Calculated properties

## TiNbAlC (P-3m1, #164), +1.5% (0001) biaxial strain
DFT-PBEsol results
cell length a: 3.109 Å
lattice parameter c: 13.65 Å
crystallographic density Dx: 5.225 g/cm3
average nearest-neighbor distance ⟨dNN⟩: 2.324 Å
distance from titanium to the closest atom in its first coordination shell: 2.118 Å
longest Ti bond length in the first coordination shell: 2.118 Å

## TaSi5C6 (P3m1, #156), +3% (0001) biaxial strain
DFT-PBE results
cell length a: 3.233 Å
lattice parameter c: 15.59 Å
crystallographic density Dx: 4.630 g/cm3
average nearest-neighbor distance ⟨dNN⟩: 1.934 Å
distance from silicon to the closest atom in its first coordination shell: 1.905 Å
longest Si bond length in the first coordination shell: 1.961 Å

## AlBN2 (P3m1), -1.5% biaxial strain in the (0001) plane
DFT-PBEsol results
cell length a: 2.808 Å
lattice parameter c: 4.694 Å
crystallographic density Dx: 3.408 g/cm3
average nearest-neighbor distance ⟨dNN⟩: 1.633 Å
distance from nitrogen to the closest atom in its first coordination shell: 1.518 Å
longest N bond length in the first coordination shell: 1.890 Å

## Ba2Co3As2P2 (Ibam, #72)
DFT-PBE results
cell length a: 10.98 Å
b: 13.98 Å
lattice parameter c: 5.335 Å

## Ba3Ti2SnO9 (Cmmm, #65)
DFT-PBE results
cell length a: 5.770 Å
b: 17.31 Å
lattice parameter c: 4.096 Å
crystallographic density Dx: 6.255 g/cm3
average nearest-neighbor distance ⟨dNN⟩: 2.175 Å
distance from oxygen to the closest atom in its first coordination shell: 1.984 Å

## Dy3Fe6Co5B4 (P6/mmm, #191)
DFT-PBE results
cell length a: 5.041 Å
lattice parameter c: 9.939 Å

## Fe5Ni3 (C222, #21)
DFT-PBEsol results
cell length a: 4.928 Å
b: 7.176 Å
lattice parameter c: 4.942 Å
crystallographic density Dx: 8.653 g/cm3
average nearest-neighbor distance ⟨dNN⟩: 2.450 Å
distance from nickel to the closest atom in its first coordination shell: 2.435 Å

## K3Cu3As2 (R-3m, #166), +3% (0001) biaxial strain
DFT-r2SCAN results
cell length a: 5.916 Å
lattice parameter c: 20.09 Å
crystallographic density Dx: 3.746 g/cm3
average nearest-neighbor distance ⟨dNN⟩: 2.759 Å
distance from potassium to the closest atom in its first coordination shell: 3.320 Å
longest K bond length in the first coordination shell: 3.840 Å

## FeCo2CSn (P4/mmm, #123), +1.5% (001) biaxial strain
DFT-PBE results
cell length a: 3.897 Å
lattice parameter c: 3.853 Å
crystallographic density Dx: 8.638 g/cm3
average nearest-neighbor distance ⟨dNN⟩: 2.098 Å
distance from iron to the closest atom in its first coordination shell: 1.927 Å
longest Fe bond length in the first coordination shell: 1.927 Å

## Pt4SSe3Te4 (P3m1, #156), +2% axial strain in the [0001] direction
PBE+D3(BJ) results
cell length a: 3.883 Å
lattice parameter c: 19.86 Å
crystallographic density Dx: 9.989 g/cm3
average nearest-neighbor distance ⟨dNN⟩: 2.599 Å
distance from selenium to the closest atom in its first coordination shell: 2.552 Å
longest Se bond length in the first coordination shell: 2.579 Å

## ZrCo6Ge3Si3 (P-6m2, #187), +0.8% axial strain in the [1-100] direction
DFT-r2SCAN results
cell length a: 4.976 Å
lattice parameter c: 7.539 Å
crystallographic density Dx: 7.710 g/cm3
average nearest-neighbor distance ⟨dNN⟩: 2.373 Å
distance from zirconium to the closest atom in its first coordination shell: 2.571 Å
longest Zr bond length in the first coordination shell: 3.104 Å

## SnGeSi10 (Cm, #8), -2% (100) biaxial strain
DFT-r2SCAN results
cell length a: 6.831 Å
b: 11.53 Å
lattice parameter c: 6.658 Å
crystallographic density Dx: 3.162 g/cm3
average nearest-neighbor distance ⟨dNN⟩: 2.342 Å
distance from tin to the closest atom in its first coordination shell: 2.516 Å

## beta-Si3N4 (P63/m), at 15 GPa
DFT-r2SCAN results
cell length a: 7.465 Å
lattice parameter c: 2.858 Å
crystallographic density Dx: 3.378 g/cm3
average nearest-neighbor distance ⟨dNN⟩: 1.702 Å
distance from silicon to the closest atom in its first coordination shell: 1.700 Å
longest Si bond length in the first coordination shell: 1.706 Å
measured: Si3N4 (β, P63/m) at ambient pressure: a = 7.604, c = 2.908 Å, density 3200 kg/m³

## Ruddlesden–Popper Li2La2Ti3O10, 16 GPa
DFT-PBEsol results
cell length a: 3.798 Å
lattice parameter c: 23.69 Å
crystallographic density Dx: 5.786 g/cm3
average nearest-neighbor distance ⟨dNN⟩: 1.931 Å
distance from lithium to the closest atom in its first coordination shell: 1.911 Å
longest Li bond length in the first coordination shell: 1.911 Å
measured: Li2La2Ti3O10 (I4/mmm) at ambient pressure: a = 3.83, c = 26.56 Å (powder X-ray diffraction)

## ilmenite-type MnSnO3 (R-3, #148), -3% (0001) biaxial strain
DFT-PBE results
cell length a: 5.256 Å
lattice parameter c: 15.11 Å
crystallographic density Dx: 6.109 g/cm3
average nearest-neighbor distance ⟨dNN⟩: 2.060 Å
distance from tin to the closest atom in its first coordination shell: 2.051 Å
longest Sn bond length in the first coordination shell: 2.143 Å
measured: unstrained MnSnO3 (R-3): a = 5.359, c = 14.505 Å (diffraction)

## Ta4C5 (I4/m, #87)
DFT-PBE results
cell length a: 7.050 Å
lattice parameter c: 4.394 Å
crystallographic density Dx: 11.92 g/cm3
average nearest-neighbor distance ⟨dNN⟩: 2.164 Å
distance from carbon to the closest atom in its first coordination shell: 2.160 Å
longest C bond length in the first coordination shell: 2.282 Å

## Li6Hf2O7 (C2/c, #15), -1.2% axial strain in the [100] direction
DFT-PBE results
cell length a: 10.30 Å
b: 6.000 Å
lattice parameter c: 10.20 Å
crystallographic density Dx: 5.466 g/cm3
average nearest-neighbor distance ⟨dNN⟩: 2.001 Å
distance from hafnium to the closest atom in its first coordination shell: 2.031 Å
measured: Li6Hf2O7 (C2/c): a = 10.416, b = 5.968, c = 10.159 Å (powder X-ray diffraction, on the paper's own axes)

## ScLuAl2O6 (I-42m, #121)
DFT (LDA) results
cell length a: 5.078 Å
lattice parameter c: 7.227 Å
crystallographic density Dx: 6.591 g/cm3
average nearest-neighbor distance ⟨dNN⟩: 1.913 Å

## TiVC2 (R-3m, #166), -2% (11-20) biaxial strain
DFT-PBE results
cell length a: 2.959 Å
lattice parameter c: 14.43 Å
crystallographic density Dx: 5.506 g/cm3
average nearest-neighbor distance ⟨dNN⟩: 2.065 Å
distance from carbon to the closest atom in its first coordination shell: 2.052 Å
longest C bond length in the first coordination shell: 2.136 Å

## Sr3ZrTi2O9 (Cmmm), -2.25% biaxial strain in the (001) plane
DFT-r2SCAN results
cell length a: 5.509 Å
b: 16.54 Å
lattice parameter c: 4.069 Å
crystallographic density Dx: 5.320 g/cm3
average nearest-neighbor distance ⟨dNN⟩: 2.089 Å
distance from titanium to the closest atom in its first coordination shell: 1.893 Å

## SnGe3Si2N8 (Pm, #6), -1% axial strain in the [100] direction
DFT-PBEsol results
cell length a: 7.829 Å
b: 3.076 Å
lattice parameter c: 8.040 Å
crystallographic density Dx: 4.922 g/cm3
average nearest-neighbor distance ⟨dNN⟩: 1.798 Å
distance from silicon to the closest atom in its first coordination shell: 1.704 Å

## stannite Cu2ZnGeSe4 (I-42m), at 6 GPa
DFT-PBE results
cell length a: 5.504 Å
lattice parameter c: 11.01 Å
crystallographic density Dx: 5.786 g/cm3
average nearest-neighbor distance ⟨dNN⟩: 2.367 Å
distance from zinc to the closest atom in its first coordination shell: 2.438 Å
longest Zn bond length in the first coordination shell: 2.438 Å
measured: Cu2ZnGeSe4 (I-42m) at ambient pressure: a = 5.61 Å (reported as stannite, Cu/Zn disorder likely, X-ray diffraction); Cu2ZnGeSe4 (tetragonal stannite, I-42m) at ambient pressure: density 5.54 g/cm³ (calculated from X-ray cell)

## InGaO3 (R-3, #148)
DFT-PBE results
cell length a: 5.293 Å
lattice parameter c: 14.27 Å
crystallographic density Dx: 6.692 g/cm3
average nearest-neighbor distance ⟨dNN⟩: 2.009 Å
distance from oxygen to the closest atom in its first coordination shell: 1.980 Å
longest O bond length in the first coordination shell: 2.300 Å

## MgCd2SSe2 (Imm2, #44), -2.4% (001) biaxial strain
DFT-PBE results
cell length a: 4.158 Å
b: 12.49 Å
lattice parameter c: 6.200 Å
crystallographic density Dx: 4.529 g/cm3
average nearest-neighbor distance ⟨dNN⟩: 2.540 Å
distance from selenium to the closest atom in its first coordination shell: 2.583 Å